DFT results

Within r2SCAN meta-GGA, V3Si in P42/n is found to have a volume per atom of 13.3 Å^3/atom. Experimentally, V3Si (Pm-3n) has a volume of 13.03 Å³/atom (diffraction).
Within r2SCAN meta-GGA, Ce4As3 in I-43d is found to have a volume per atom of 27.0 Å^3/atom.